Computed values

We ran r2SCAN meta-GGA on W (wolfram) and found that its C44 is 152.1 GPa, its isotropic Poisson ratio (VRH) is 0.285, its polycrystalline longitudinal sound velocity is 5.287 km/s, its transverse elastic wave velocity in the polycrystal is 2.897 km/s and its Debye temperature (elastic) is 381.9 K. As measured, it has a C44 of 157 GPa (bcc, single crystal), a Poisson's ratio of 0.28 (polycrystal, 295 K), a longitudinal speed of sound of 5180 m/s (298 K, annealed), a transverse speed of sound of 2.89 km/s (polycrystal, 295 K) and a Debye temperature of 310 K (bcc, mean value). When SnSrHf₂O₆ (No. 123) is calculated with SevenNet-0 (machine-learned potential), the C44 is 65.65 GPa, the isotropic Poisson ratio (VRH) is 0.290, the polycrystalline longitudinal sound velocity is 6.050 km/s, the transverse elastic wave velocity in the polycrystal is 3.292 km/s and the Debye temperature (elastic) is 451.6 K. When CuAu-ordered InGaP₂ (No. 115) is calculated with MACE-MPA-0 (machine-learned potential), the C44 is 45.60 GPa, the isotropic Poisson ratio (VRH) is 0.291, the Vickers hardness HV from an empirical formula is 5.469 GPa, the polycrystalline longitudinal sound velocity is 5.341 km/s, the transverse elastic wave velocity in the polycrystal is 2.901 km/s and the Debye temperature (elastic) is 335.1 K. We ran MACE-MPA-0+D3(BJ) (machine-learned potential) on TiSnS₄ (No. 156) and found that its C44 is 11.20 GPa and its isotropic Poisson ratio (VRH) is 0.263. We ran PET-OMat-S (machine-learned potential) on Mn₆SnBi (No. 187) and found that its C44 is 72.55 GPa. When In₄Se₃S (No. 156) is calculated with PET-MAD-S 1.6+D3(BJ) (machine-learned potential), the C44 is 8.95 GPa and the isotropic Poisson ratio (VRH) is 0.281. When Mg₂CdPI₂Cl (No. 123) is calculated with PET-OMAD-S (machine-learned potential), the C44 is 26.83 GPa. When Pb₃ZnSe₄ (No. 166) is calculated with GFN1-xTB (tight binding), the C44 is 20.27 GPa. When Ga₄Se₃S (No. 156) is calculated with MACE-MPA-0+D3(BJ) (machine-learned potential), the C44 is 12.61 GPa and the isotropic Poisson ratio (VRH) is 0.254. When HgZn₂SeTe₂ (No. 156) is calculated with PBEsol+D3(BJ) (remark: doubtful), the C44 is 17.84 GPa, the isotropic Poisson ratio (VRH) is 0.372, the polycrystalline longitudinal sound velocity is 3.453 km/s, the transverse elastic wave velocity in the polycrystal is 1.559 km/s and the Debye temperature (elastic) is 173.0 K. When Sc₂ReO₅ (No. 85) is calculated with MACE-MPA-0 (machine-learned potential) (remark: doubtful: the cell is unstable against strain in DFT), the C44 is 14.91 GPa, the isotropic Poisson ratio (VRH) is 0.375, the polycrystalline longitudinal sound velocity is 5.103 km/s, the transverse elastic wave velocity in the polycrystal is 2.280 km/s and the Debye temperature (elastic) is 339.1 K. When RuCo₂PdSi₈ (No. 160) is calculated with PET-OMat-S (machine-learned potential), the C44 is 57.21 GPa. We ran SevenNet-l3i5 (machine-learned potential) on SrCaSn2O6 (P4/mmm) and found that its C44 is 68.67 GPa. We ran MACE-MPA-0 (machine-learned potential) on TaV₆N₇ (No. 148) and found that its C44 is 75.39 GPa, its isotropic Poisson ratio (VRH) is 0.360, its polycrystalline longitudinal sound velocity is 6.356 km/s, its transverse elastic wave velocity in the polycrystal is 2.971 km/s and its Debye temperature (elastic) is 479.9 K. We ran MACE-MPA-0 (machine-learned potential) on CaCdAsBr (No. 187) and found that its C44 is 7.46 GPa, its isotropic Poisson ratio (VRH) is 0.405, its polycrystalline longitudinal sound velocity is 3.487 km/s, its transverse elastic wave velocity in the polycrystal is 1.395 km/s and its Debye temperature (elastic) is 149.5 K. When ZnCd3Se4 (P-43m) is calculated with r2SCAN meta-GGA, the C44 is 25.61 GPa, the isotropic Poisson ratio (VRH) is 0.352, the polycrystalline longitudinal sound velocity is 3.785 km/s, the transverse elastic wave velocity in the polycrystal is 1.808 km/s and the Debye temperature (elastic) is 201.3 K. We ran DFT (PBEsol) on CsScF₄ (No. 119) (on the lattice of CsGaF4) and found that its C44 is 14.83 GPa and its isotropic Poisson ratio (VRH) is 0.328. We ran MACE-MPA-0 (machine-learned potential) on PbGeSeTe (R3m) and found that its C44 is 17.11 GPa, its isotropic Poisson ratio (VRH) is 0.285, its polycrystalline longitudinal sound velocity is 2.718 km/s, its transverse elastic wave velocity in the polycrystal is 1.489 km/s and its Debye temperature (elastic) is 160.2 K. We ran SevenNet-0 (machine-learned potential) on NbW₃ (No. 123) and found that its C44 is 47.87 GPa, its isotropic Poisson ratio (VRH) is 0.421, its polycrystalline longitudinal sound velocity is 4.688 km/s, its transverse elastic wave velocity in the polycrystal is 1.728 km/s and its Debye temperature (elastic) is 229.1 K. When Ta3Mo3Co7 (R3m) is calculated with MACE-MPA-0 (machine-learned potential), the C44 is 74.67 GPa. We ran MACE-MPA-0 (machine-learned potential) on Ga3Al2Sb2As3 (R3m) and found that its C44 is 23.64 GPa, its isotropic Poisson ratio (VRH) is 0.296, its Vickers hardness HV from an empirical formula is 3.901 GPa, its polycrystalline longitudinal sound velocity is 4.390 km/s, its transverse elastic wave velocity in the polycrystal is 2.361 km/s and its Debye temperature (elastic) is 264.2 K. We ran PET-OMat-S (machine-learned potential) on W3Co3Ge2Si (P-62m) and found that its C44 is 125.1 GPa, its isotropic Poisson ratio (VRH) is 0.300, its polycrystalline longitudinal sound velocity is 5.496 km/s, its transverse elastic wave velocity in the polycrystal is 2.935 km/s and its Debye temperature (elastic) is 412.6 K. When Ir (iridium) is calculated with r2SCAN meta-GGA, the C44 is 276.5 GPa, the isotropic Poisson ratio (VRH) is 0.239, the polycrystalline longitudinal sound velocity is 5.591 km/s, the transverse elastic wave velocity in the polycrystal is 3.275 km/s and the Debye temperature (elastic) is 445.4 K. In experiments on it, the C44 is 256 GPa (single crystal, 300 K), the Poisson's ratio is 0.26, the longitudinal speed of sound is 5380 m/s, or 5.38 km/s (fcc, 293 K), the transverse speed of sound is 3.145 km/s (298 K, quasi-isotropic) and the Debye temperature is 425 K (A1). We ran PET-OMat-S (machine-learned potential) on TiNbO₄ (No. 109) and found that its C44 is 88.92 GPa, its isotropic Poisson ratio (VRH) is 0.321, its polycrystalline longitudinal sound velocity is 7.887 km/s, its transverse elastic wave velocity in the polycrystal is 4.049 km/s and its Debye temperature (elastic) is 597.2 K. We ran DFT (PBE) on ScRu (No. 221) (on the lattice of ScPt) and found that its C44 is 30.52 GPa, its isotropic Poisson ratio (VRH) is 0.321, its polycrystalline longitudinal sound velocity is 4.757 km/s, its transverse elastic wave velocity in the polycrystal is 2.444 km/s and its Debye temperature (elastic) is 310.8 K. When Lu₂HgS₄ (No. 227) is calculated with DFT (PBE), the C44 is 30.66 GPa, the isotropic Poisson ratio (VRH) is 0.336, the polycrystalline longitudinal sound velocity is 3.826 km/s, the transverse elastic wave velocity in the polycrystal is 1.901 km/s and the Debye temperature (elastic) is 218.0 K. We ran MACE-MPA-0 (machine-learned potential) on Ni₂In₂SnSb (No. 115) and found that its C44 is 26.22 GPa. We ran MACE-MPA-0 (machine-learned potential) on Zn₂Cd₂O₃S (No. 123) and found that its C44 is 29.25 GPa. When GaB₂N₂P (No. 156) (on the lattice of AlB2N2P) is calculated with MACE-MPA-0 (machine-learned potential), the C44 is 86.89 GPa, the isotropic Poisson ratio (VRH) is 0.316, the polycrystalline longitudinal sound velocity is 8.827 km/s, the transverse elastic wave velocity in the polycrystal is 4.576 km/s and the Debye temperature (elastic) is 722.5 K. We ran r2SCAN meta-GGA on In2GaAlSe6 (P-6m2) (remark: doubtful) and found that its C44 is 33.83 GPa, its isotropic Poisson ratio (VRH) is 0.340, its polycrystalline longitudinal sound velocity is 4.266 km/s, its transverse elastic wave velocity in the polycrystal is 2.101 km/s and its Debye temperature (elastic) is 241.5 K. We ran PET-OMAD-S (machine-learned potential) on RhCuAl₄ (No. 123) and found that its C44 is 49.50 GPa. We ran SevenNet-l3i5+D3(BJ) (machine-learned potential) on CaBaSn₂O₆ (No. 123) and found that its C44 is 69.84 GPa, its isotropic Poisson ratio (VRH) is 0.260, its polycrystalline longitudinal sound velocity is 6.522 km/s, its transverse elastic wave velocity in the polycrystal is 3.714 km/s and its Debye temperature (elastic) is 512.4 K.